Calculated properties

r2SCAN+D3(BJ) run on HfSnS3Te [P3m1] finished: lowest optical phonon at the zone centre (negative if imaginary) = 17.88 cm⁻¹
PBEsol run on wurtzite GaP [P63mc], +1.5% biaxial strain in the (10-10) plane finished: volume = 20.5 Å³/atom; vs experimental value: unstrained GaP (F-43m): volume = 20.24 Å³/atom (diffraction)
PBEsol run on Ba2MgCdZn2Se6 [C2/m] finished: lowest optical phonon at the zone centre (negative if imaginary) = 37.60 cm⁻¹, mean electronic relative permittivity = 7.098, long-wavelength refractive index (mean over directions) = 2.664
PBEsol run on BiAsO4 [I41/a] finished: lowest optical phonon at the zone centre (negative if imaginary) = 79.65 cm⁻¹
r2SCAN+SOC run on Fe-Al compound Fe₃Al [No. 225] finished: net moment = 1.87 μB/atom; vs experimental value: saturation moment per atom = 1.3 μB
r2SCAN run on GaO₄Sb [No. 12] finished: volume = 12.4 Å³/atom
PBEsol run on Nb-V-Au compound NbVAu₂ [No. 123], +0.75% biaxial strain in the (110) plane finished: lowest optical phonon at the zone centre (negative if imaginary) = 81.58 cm⁻¹
HSE06 run on Ga₃InPSb₃ [No. 25], on the lattice of InAl3PSb3 finished: calculated smallest direct gap = 0.522 eV
B3LYP run on cesium barium bromide CsBaBr₃ [No. 167], on the lattice of CsPbBr3 finished: calculated band gap = 6.00 eV
HSE06 run on Ti-Nb-Al compound Ti₃NbAl₄ [No. 12] finished: calculated band gap = 0.00 eV
HSE06 run on ordered ZnSe₀.₇₅Te₀.₂₅ [No. 25] finished: calculated smallest direct gap = 2.018 eV
HISS run on europium zinc silicide EuZnSi [No. 194] (remark: without LO-TO splitting) finished: top optical phonon = 306 cm-1
PBEsol run on barium tantalum oxide Ba₂Ta₂O₇ [No. 74], +3.6% shear strain between [001] and [010] finished: energy relative to the unstrained cell = 5.783 meV/atom, shear stress = 3.518 GPa
HSE06+D3 run on S [Cmcm] (remark: without LO-TO splitting) finished: top optical phonon = 771 cm-1; vs experimental value: S (orthorhombic S8, Fddd): highest zone-centre phonon = 470 cm⁻¹ (powder, Raman)
PBEsol run on H₂HfSe [No. 107] finished: volume = 12.5 Å³/atom
r2SCAN run on C₅SiTi₄W₂ [No. 156] finished: density of states within about 0.4 eV of the Fermi level = 0.479 states/eV per atom
r2SCAN+rVV10 run on Mn2B2Si [Cmmm], -0.8% biaxial strain in the (001) plane finished: density of states within about 0.2 eV of the Fermi level = 0.345 states/eV per atom, energy relative to the unstrained cell = 2.361 meV/atom, mean in-plane stress, positive in tension = -5.726 GPa
PET-MAD-S 1.6 (machine-learned potential) run on W-Ir-Pt compound W₂IrPt [No. 123] finished: energy of formation = -0.24 eV/atom
r2SCAN run on Bi₂La₃PSbY [No. 6] finished: mean distance from La to its 6 nearest neighbours = 3.222 Å, mean distance from Y to its 6 nearest neighbours = 3.146 Å
PBEsol run on Ta2Ru3VN6 [P-6m2], on the lattice of Ta2Nb3VN6 finished: density of states within about 0.4 eV of the Fermi level = 0.797 states/eV per atom
GFN1-xTB (tight binding) run on Ge3Si5 [P-4m2], +1.2% biaxial strain in the (110) plane finished: energy relative to the unstrained cell = 2.407 meV/atom, mean in-plane stress, positive in tension = 1.381 GPa
PBEsol run on Sc-Pd-Sn compound ScPdSn [No. 216] finished: elastic constant C44 = 32.92 GPa, Poisson's ratio (Hill average) = 0.350, longitudinal speed of sound in a polycrystal = 4.625 km/s, transverse speed of sound in a polycrystal = 2.219 km/s, elastic Debye temperature = 268.9 K
HISS run on niobium cobalt nickel silicide NbCoNiSi₂ [No. 22] (remark: doubtful) finished: volume = 12.8 Å³/atom
PBEsol+DMFT run on Pd3FeZn2 [P4/mmm], on the lattice of Pd3FeCu2 finished: largest lasting moment of a d shell in the paramagnet = 2.797 μB, largest instantaneous moment of a d shell = 2.883 μB
PBEsol run on barium strontium gold antimonide BaSrAuSb [No. 216] (remark: without LO-TO splitting) finished: top optical phonon = 109 cm-1
LDA run on beryllium selenide BeSe [No. 129] finished: volume = 17.5 Å³/atom
rev-vdW-DF2 run on RhPd5 [P4/mmm] finished: volume = 14.7 Å³/atom
r2SCAN run on ordered In₀.₅Al₀.₅Se [No. 62] finished: energy of formation = -0.74 eV/atom
PBEsol run on Ti-Nb-Mo compound TiNb₂Mo₃ [No. 38] finished: volume = 16.0 Å³/atom
WC run on ZnO [P63mc] (remark: doubtful: it includes the strain energy of another functional's geometry) finished: energy of formation = -1.45 eV/atom; vs experimental value: ZnO (wurtzite, P63mc): formation enthalpy = -83.2 kcal/mol
r2SCAN run on ordered Ba₀.₅Sr₀.₅O₂ [No. 65], +0.5% biaxial strain in the (100) plane finished: calculated band gap = 3.08 eV
rVV10 run on magnesium beryllium carbide MgBeC₄ [No. 65] (remark: doubtful: the cell and its end members may not have kept one structure) finished: energy of mixing from MgC2 and BeC2 in the P42/mnm structure = -1.815 meV/atom